Computed values

Within r²SCAN, Li5CuO4 (C2/m) is found to have a mean atomic volume of 9.3 Å3/atom. Within r2SCAN+U, Cs2CrVCl6 (P4_2/mcm, #132) is found to have a net spin moment of 0.10 Bohr magnetons per atom. Within r²SCAN, LaRuSi (P4/nmm, #129) is found to have a K_0 of 70 GPa. NaCr2O4 (C2/m, #12) was studied in r²SCAN, where its computed smallest direct gap equals 0.36 eV. Within r2SCAN+rVV10, Rb3AuS2 (R-3c, #167) is found to have a net spin moment of 0.00 Bohr magnetons per atom. Ta2NbS6 (P6_3/mcm, #193) was studied in GGA-PBE, where its density equals 5.29 g/cm³, its energy relative to the most stable decomposition products equals -4 meV per atom, its cohesive energy equals 5.69 eV/atom and its density of states at the Fermi energy equals 0.84 per eV per atom. Experimentally, AgAlS2 (I-42d) has a band gap of 3.13 eV (chalcopyrite). chalcopyrite AgAlS2 was studied in HSE, where its computed smallest direct gap equals 3.19 eV. CsKAu2S4 (P4/mnc) was studied in an optimally tuned hybrid (PBE-based), where its tuned short-range Fock exchange fraction α equals 24.3 % and its spread of the WF selected for tuning equals 2.42 Å². AgMnF3 (Fddd, #70) was studied in r2SCAN+U, where its mean atomic volume equals 16.1 Å3/atom. ordered Rb0.5K0.5FeS2 (P-4m2, #115) was studied in r²SCAN, where its density equals 3.26 g/cm³, its energy relative to the most stable decomposition products equals 86 meV per atom and its cohesive energy equals 3.81 eV/atom. Within r2SCAN+rVV10, Cs2Ag2VS4 (Ibam) is found to have a computed E_g of 0.00 eV. Ba2YCuS4 (C2/m, #12) was studied in r²SCAN, where its density equals 4.43 g/cm³, its energy relative to the most stable decomposition products equals 65 meV per atom and its cohesive energy equals 5.02 eV/atom. Within r2SCAN+U, GaCrV2O6 (R3, #146) is found to have a net spin moment of 0.00 Bohr magnetons per atom. As measured, Bi2O3 (P-421c) has a volume of 16.88 Å³/atom (diffraction). Within r²SCAN, Bi2O3 (Pnma, #62) is found to have a mean atomic volume of 16.6 Å3/atom. Within r2SCAN+rVV10, AgBiSeI2 (Cmcm, #63) is found to have an E_f of -0.36 eV/atom. LiSmS2 (P6_3mc, #186) was studied in r²SCAN (remark: 4f levels left out), where its computed smallest direct gap equals 2.90 eV. Within r²SCAN, GdIr4B5 (P-4, #81) is found to have a computed E_g of 0.00 eV. LiCrS2 (R-3m, #166) was studied in GGA-PBE, where its net spin moment equals 0.00 Bohr magnetons per atom. Within r2SCAN+rVV10, Zr2MnN (Cmcm) is found to have a net spin moment of 0.91 Bohr magnetons per atom. TaIr3Ge4 (Pm) (no spin) was studied in r²SCAN, where its density equals 13.47 g/cm³, its cohesive energy equals 5.88 eV/atom and its density of states at the Fermi energy equals 0.492 per eV per atom. SrRu2O6 (R32, #155) was studied in r²SCAN, where its density equals 5.73 g/cm³ and its cohesive energy equals 5.01 eV/atom. Ca2La2O3Te2 (I4/mmm) was studied in r²SCAN, where its density equals 5.42 g/cm³, its energy relative to the most stable decomposition products equals 153 meV per atom and its cohesive energy equals 5.61 eV/atom. Ca2MnSb2 (Ibam, #72) was studied in r²SCAN, where its mean atomic volume equals 28.8 Å3/atom. Sc3CoC4 (Immm, #71) was studied in GGA-PBE, where its K_0 equals 181 GPa. Cs9Ni8O17 (Cm) was studied in r2SCAN+U, where its E_f equals -1.22 eV/atom. Within r²SCAN, Rb2MgGe4 (F-43m) is found to have a density of 3.71 g/cm³ and a cohesive energy of 2.86 eV/atom. Within GGA-PBEsol, CsSn2Cl5 (I4/mcm) is found to have a net spin moment of 0.00 Bohr magnetons per atom. MnCN2 (Pnnm, #58) was studied in r²SCAN, where its energy advantage of parallel spin alignment over the best alternative arrangement equals -71 meV per magnetic atom. LiMo4O8 (Pm) was studied in r2SCAN+U, where its net spin moment equals 0.69 Bohr magnetons per atom. CsAgS (Cmcm, #63) was studied in GGA-PBE, where its density equals 3.48 g/cm³, its energy relative to the most stable decomposition products equals -40 meV per atom and its cohesive energy equals 2.84 eV/atom. MnCoSi (Ima2, #46) was studied in r²SCAN, where its net spin moment equals 1.38 Bohr magnetons per atom. Within r2SCAN+D4, C5H10PN (Cm) is found to have an E_f of -0.08 eV/atom.